First-principles data

Task: estimate the DFT-PBEsol result for the (001) surface of Ag4Zn2Ga5 in C2/m (12.6 Å film).
Answer: surface formation energy 1.01 J/m²

Q: What does DFT (r2SCAN) give for a Co dopant on a Cu site (site 2 of 5) in Cu5Ag4 in Cm (1 of 20 replaced)?
A: The lattice constant a is 3.997 Å, the length of lattice vector b is 3.994 Å, the c is 16.00 Å, the ⟨d_NN⟩ (dopant site, 13-fold coordination) is 2.692 Å and the change in average atomic volume is 0.124 %.

Task: estimate the DFT (LDA) result for a neutral Co vacancy in SrCo6S8 in R-3 (30-atom cell) (remark: doubtful: the average over energy may be far from the value at the Fermi level itself, and can even change the other way).
Answer: mean density of states in a window of roughly ±0.4 eV centred on E_F 0.690 states/eV per atom

Task: estimate the PET-OMat-S (machine-learned potential) result for ordered Ga0.8Al0.2P0.2Sb0.8 in Cm.
Answer: mean atomic volume 28.2 A^3/atom

Q: What does hybrid DFT (HSE06) give for a Se dopant on a Br site in ordered FrCl0.25Br0.75 in Pm-3m (1 of 12 replaced) (remark: doubtful)?
A: The largest local spin magnetic moment μ_spin is 0.869 μB.

Task: estimate the DFT (r2SCAN) result for Mo substituting for Pd (10-fold site) in Pd3S in Cmcm (1 in 24).
Answer: lattice constant a 7.464 Å, length of lattice vector b 5.375 Å, c 6.266 Å, ⟨d_NN⟩ (dopant site, 2-fold coordination) 2.357 Å and change in average atomic volume -0.417 %

Q: What does hybrid DFT (HSE06) give for an Al dopant on a Zn site in Zn2MgSrF8 in Cmmm (1 of 8 replaced) (remark: doubtful: it includes the strain energy of another functional's geometry)?
A: The substitutional energy is -1.82 eV.

Q: What does HSEsol give for the (110) surface plane of SnGe2 in Imma (H-terminated 11.9 Å slab) (remark: doubtful: this k-mesh is coarse for a metal)?
A: The EA is 3.57 eV.

Task: estimate the v2-sregTM result for the (100) surface of SrAgAl2Si in Imm2 (6.3 Å film) (remark: doubtful).
Answer: mean density of states in a window of roughly ±0.2 eV centred on E_F 0.587 states/eV per atom

Q: What does vdW-DF2 give for Ti6NbBi in Amm2?
A: The enthalpy of formation is 0.05 eV/atom.

Q: What does HLE17 give for the (11-20) surface plane of lead(II) sulfide in P63/mmc (t_film = 8.1 Å)?
A: The ionization potential (IP) is 5.64 eV.
In the lab, PbS (Fm-3m) shows an ionisation energy of 5 eV (photoemission threshold).

Task: estimate the PBE0 result for a neutral S vacancy (next to 4 Zn) in ordered Mg0.25Zn0.75S0.5Se0.5 in R3m (32-atom supercell).
Answer: calculated largest energy gap near the Fermi level 3.099 eV and calculated gap between the highest occupied and lowest unoccupied levels 3.099 eV

Q: What does vdW-DF-C09 give for a thin (110)-oriented layer of AlCuNiIr (around 8 Å in thickness)?
A: The work function Φ is 4.84 eV.

Task: estimate the DFT (r2SCAN) result for a vanadium dopant on a Nb site (next to 6 Mo, 6 Nb and 2 W) in Mo5W2Nb5 in C2/m (1 of 15 replaced).
Answer: lattice constant a 9.618 Å, length of lattice vector b 4.514 Å, c 9.640 Å, ⟨d_NN⟩ (dopant site, 14-fold coordination) 2.945 Å and change in average atomic volume -0.740 %

Q: What does r2SCAN+D3(BJ)-ATM+SOC give for the (11-20) surface of SrTiO3 in R-3 (10.7 Å film)?
A: The ionization potential (IP) is 5.97 eV.
When SrTiO3 (cubic perovskite, Pm-3m) is measured, the ionisation energy is 7.5 eV ((001) face, photoelectron spectroscopy).

Task: estimate the PET-OMAD-S (machine-learned potential) result for Hf2ZrN4 in Cmcm.
Answer: enthalpy of formation -1.80 eV/atom